- orthorhombic tellurium(IV) oxide (TeO2) (space group Aea2): rev-vdW-DF2 atomic volume 14.0 Å^3/atom [measured: TeO2 (P41212): volume 14.70 Å³/atom (diffraction)]
- triclinic C3H5NS2 (space group P-1): HSE06+D3 average electron effective mass 3.72 m₀
- dimorphite (tetraarsenic trisulfide) (space group Pnma), +0.5% biaxial strain in the (001) plane: SevenNet-0+D3(BJ) (machine-learned potential) (remark: doubtful: it relaxed to a cell whose proportions differ from the given one's by over 8%) atomic volume 24.3 Å^3/atom [measured: unstrained As4S3 (Pnma): volume 26.08 Å³/atom (diffraction)]
- orthorhombic ordered Ga0.8Al0.2P0.4As0.6 (space group Imm2), -2.4% biaxial strain in the (010) plane: DFT (PBEsol) reciprocal of the direction-averaged inverse hole effective mass 0.178 m₀, median photon energy of the optical transitions 4.254 eV, E_strain 13.37 meV atom⁻¹, half-trace of the in-plane stress tensor (compression negative) -4.082 GPa
- tetragonal Ba2CoPtN (space group P4/mmm), at 6 GPa: DFT (PBEsol) atomic volume 20.3 Å^3/atom
- Mg3Hg5S8 (space group R3m): DFT (PBEsol) computed band gap E_g 0.28 eV
- monoclinic ordered Ag2GeS2Te0.5Se0.5 (space group Cm), -2% biaxial strain in the (001) plane: evGW0@r²SCAN computed band gap E_g 1.38 eV
- rhombohedral Y5As (space group R-3m): DFT (PBEsol) elastic tensor component C33 78.56 GPa, elastic tensor component C44 22.21 GPa, Hill-averaged Poisson ratio 0.276, polycrystalline P-wave velocity 3.965 km s⁻¹, polycrystalline shear wave velocity 2.206 km s⁻¹, θ_D^el 235.3 K
- tetragonal CuAuInAlTe4 (space group I-4): optPBE-vdW atomic volume 31.5 Å^3/atom
- monoclinic NiAu2Sn4 (space group C2/m): DFT (PBEsol) computed band gap E_g 0.00 eV
- Pd5Ag2Te (space group I4mm), -1.2% uniaxial strain along [001]: HSE06 hybrid DFT atomic volume 16.6 Å^3/atom
- orthorhombic strontium calcium orthosilicate (SrCaSiO4) (space group Cmcm): r2SCAN meta-GGA θ_D^el 668.8 K
- tetragonal Pd5CdSb (space group P4/mmm): revTPSS density of states N(E) averaged over approximately E_F ± 0.2 eV 0.367 states/eV per atom
- tetragonal Ta2Ir (space group I4/mmm): WC atomic volume 16.6 Å^3/atom
- rhombohedral NbMoSe4 (space group R3m), at 2 GPa: DFT-LDA density of states N(E) averaged over approximately E_F ± 0.4 eV 0.390 states/eV per atom
- monoclinic ScZr5 (space group Cm), at 2 GPa: r2SCAN meta-GGA density of states N(E) averaged over approximately E_F ± 0.2 eV 0.694 states/eV per atom
- cubic UPt4Au (space group F-43m): PET-OMat-S (machine-learned potential) polycrystalline P-wave velocity 4.075 km s⁻¹, polycrystalline shear wave velocity 2.176 km s⁻¹, θ_D^el 277.0 K
- orthorhombic Mn3Al5 (space group Cmmm), -0.75% biaxial strain in the (001) plane: DFT (PBEsol) longest Mn bond length in the first coordination shell 2.754 Å, strain perpendicular to the (001) plane 0.611 %
- Nb3Cr (space group C2/m): RPA@r²SCAN enthalpy of formation 0.07 eV per atom
- triclinic C14H14N4S6 (space group P-1): r²SCAN+D3(BJ) volumetric mass density 1.651 g/cc, ⟨d_NN⟩ 1.215 Å, a 4.388 Å, cell length b 8.888 Å, unit-cell parameter c 11.61 Å, mean first-shell distance at the S site 1.682 Å
- La3Cu2O7 (space group I4/mmm): mBEEF (remark: doubtful: it includes the strain energy of another functional's geometry) enthalpy of formation -2.58 eV per atom
- orthorhombic dimanganese boride (Mn2B) (space group Fddd): r2SCAN meta-GGA atomic volume 8.6 Å^3/atom [measured: Mn2B (I4/mcm): volume 9.29 Å³/atom (diffraction)]
- tetragonal Lu2GeTe (space group I-42d): DFT (PBEsol) enthalpy of formation -0.47 eV per atom
- tetragonal Au3Mg (space group I4/mmm): MS1 density of states N(E) averaged over approximately E_F ± 0.2 eV 0.299 states/eV per atom, average Fermi velocity 10.77 10⁵ m/s